Computed values

vdW-DF-C09 run on MnCO3 (P2/c), (010) surface, 14.3 Å film (remark: not the ground state) finished: net magnetization = 1.00 μB/atom
r2SCAN meta-GGA run on wurtzite-derived MgGeN2, vanadium-on-magnesium substitution, on 1 of 8 sublattice sites finished: calculated widest band gap in the vicinity of the Fermi level = 2.082 eV, calculated E_LUMO − E_HOMO = 0.318 eV [experimental value: MgGeN2 (Pna21): band gap = 4.28 eV (film, optical transmittance)]
optB88-vdW run on SrIrBN (P4/nmm), (100)-oriented surface, thickness t = 13.1 Å finished: density of states within about 0.2 eV of the Fermi energy = 0.478 states/eV per atom
MGGAC run on YLF (LiYF4), (001)-oriented surface, thickness t = 13.3 Å finished: calculated Eg^dir = 8.357 eV [experimental value: bulk LiYF4 (I41/a): optical gap = 10.7 eV (single crystal, reflection spectra)]
DFT (PBEsol) run on FePt3Ni2 (Cmmm), neutral Ni_Pt (next to 2 Fe, 6 Ni and 4 Pt), cell size N_atoms = 36 finished: density of states within about 0.4 eV of the Fermi energy = 1.219 states/eV per atom, spin polarization around the Fermi energy = -34.11 %, net μ_spin per cell = 32.83 μB, maximum local spin moment = 3.059 μB
optPBE-vdW run on GaAl6P4As3 (Imm2), neutral Ga_P (site 2 of 2), 28-atom supercell, referenced to the pure elements (remark: doubtful: it includes the strain energy of another functional's geometry) finished: formation enthalpy = 3.55 eV
LDA+U run on CsRb2CrF6 (Fm-3m) finished: maximum local spin moment = 2.859 μB
MACE-MPA-0 (machine-learned potential) run on NbRu6Al5 (Immm) finished: atomic volume = 14.1 Å^3/atom